[PBE] Bi3SbSe3Te3, neutral Te vacancy (next to 3 Bi) in a sheet, 20-atom cell: vertical distance between the top and bottom atoms = 7.607 angstrom, mean radial shift ⟨Δr⟩ of the defect's first neighbours (negative if inward) = -0.059 angstrom, maximum change in position of a host atom = 0.144 angstrom
[r2SCAN] hexagonal Ti5Si3, point defect Ge_Si, Ge doping level: 8.33%: DOS within ~0.4 eV of E_F = 0.636 states/eV per atom
[MS2] LaNi2As2 (Cmme), Zn substituting for Ni (4-fold site), 1 in 12: DOS within ~0.4 eV of E_F = 0.418 states/eV per atom
[HSE06] CsCdI2Br (P4/mmm): computed energy gap = 0.87 eV
[PBE+D3(BJ)] TiSSe (P63mc), sheet, 2 layers: cleavage energy = 0.50 J/m2
[WC] InAgCs2Br5Cl (I4mm) (remark: doubtful: the gap is so narrow that the bands may be crossed or inverted): computed energy gap = 0.06 eV
[PBEsol] Ti2Ta3Nb2C7 (R3m), B substituting for C (site 3 of 7), 14.3% B: lattice parameter a = 3.130 angstrom, unit-cell edge length c = 53.67 angstrom, average nearest-neighbor distance at the 6-coordinate dopant site = 2.243 angstrom, volume change per atom = 1.359 %
[rSCAN] Ga2AlP3 (100) surface (Cmc2_1), 17.5 Å slab: EA = 3.87 eV
[WC] altaite (PbTe), point defect Br_Te, sublattice concentration 1/16 (remark: doubtful: it includes the strain energy of another functional's geometry): energy of substitution = -0.48 eV
[LDA] rhombohedral MoS2: computed E_g^dir = 1.793 eV
[PBE] Y3Si2I (P-3m1), (11-20) surface, 8.3 Å film: DOS within ~0.2 eV of E_F = 0.490 states/eV per atom
[r2SCAN] chalcostibite CuSbS2 (100) surface (Pnma), 9.0 Å slab: computed E_g^dir = 0.716 eV; vs observed: bulk CuSbS2 (Pnma): smallest direct gap = 1.6 eV (300 K, optical absorption)
[PBE] Ni2Co3Si10 (C2/m), point defect Al_Si (next to 2 Co and 2 Ni), Al doping level: 10%: lattice parameter a = 12.68 angstrom, length of lattice vector b = 3.819 angstrom, unit-cell edge length c = 9.352 angstrom, average nearest-neighbor distance at the 4-coordinate dopant site = 2.394 angstrom, volume change per atom = 1.464 %
[PET-MAD-S 1.6+D3(BJ) (machine-learned potential)] GeSSe (P3m1), two-dimensional structure, 2 layers thick: cleavage energy = 0.37 J/m2
[PET-OMat-S (machine-learned potential)] defect stannite ZnIn2Se4 (I-42m): ΔH_f = -0.60 eV per atom
[revTPSS] TaInO4, (001) thin film, thickness ≈ 8 Å, Te substituted for the outermost O: ionisation energy = 4.78 eV
[PET-OMAD-S (machine-learned potential)] ordered AlP0.5As0.5 (Cm): volume = 21.6 A^3/atom
[PET-OMat-S (machine-learned potential)] VTiO4 (010) surface (Cmmm), 6.5 Å slab: surface energy σ = 0.36 J/m2
[WC] rhombohedral TiBaO3 (R3m), point defect La_Ba, La doping level: 25% (remark: doubtful): net spin magnetic moment per cell = 0.002 μB, maximum site-projected spin moment = 0.001 μB
[r2SCAN] Tl2Y6SiC (Fm-3m) (remark: doubtful: it includes the strain energy of another functional's geometry): ΔH_f = -0.52 eV per atom
[PET-OMAD-S+D3(BJ) (machine-learned potential)] PtZrS2Se2 (Pm): ΔH_f = -0.91 eV per atom
[PBEsol] ordered Cd0.5Mg0.375Zn0.125Te (I-4m2): harmonic mean of the directional hole effective masses = 0.239 mₑ, energy of mixing ΔE_mix (reference states: CdZnTe2 and CdMgTe2, both in space group P-4m2) = 3.784 meV per atom
[EAM (force field)] Fe5Co2Ni3 (P2/m), (110) surface, 4.3 Å film: surface energy σ = 1.67 J/m2
[PBE] ordered Al0.5Ga0.5N (P3m1), point defect N_Al^{×}, vs. pure elements, 36 atoms/cell (remark: doubtful: it includes the strain energy of another functional's geometry): E_f = 9.22 eV
[LDA] 2H-TaS2 (remark: doubtful: it includes the strain energy of another functional's geometry): ΔH_f = -1.21 eV per atom; vs observed: formation enthalpy = -1.223 eV/atom (powder, Kubaschewski's thermochemical tables)
[PET-OMat-S (machine-learned potential)] Cd2BeSSe2 (Imm2): volume = 23.8 A^3/atom
[SevenNet-0 (machine-learned potential)] ordered Zr0.6Ti0.4N (C2/m): bulk modulus = 285 GPa
[PBE] LiSr2CoN2 (P42/mnm), Mg substituting for Li, 1 in 4 (remark: doubtful: the moment doesn't fit the electron count, so bands are partly filled on this k-mesh): net spin magnetic moment per cell = 7.516 μB, maximum site-projected spin moment = 1.527 μB
[PBE] Pd2Si (Pnma), point defect V_Si^{×}, Pd-rich environment, 24 atoms per supercell (remark: doubtful: it includes the strain energy of another functional's geometry): E_f = -0.20 eV
[LDA (VWN)] SnZrSe4 (P2/m), two-dimensional structure, number of layers: 1: DOS within ~0.2 eV of E_F = 0.218 states/eV per atom
[RPBE] ordered In0.5Ga0.5S, two-dimensional structure (remark: doubtful: it includes the strain energy of another functional's geometry): mixing energy relative to isostructural InS and GaS sheets = 14.66 meV per atom
[PBE] full-Heusler GaMnCo2 (110) surface, 4.0 Å slab: DOS within ~0.2 eV of E_F = 1.337 states/eV per atom, spin polarization ratio near the Fermi energy = -57.32 %, maximum site-projected spin moment = 3.552 μB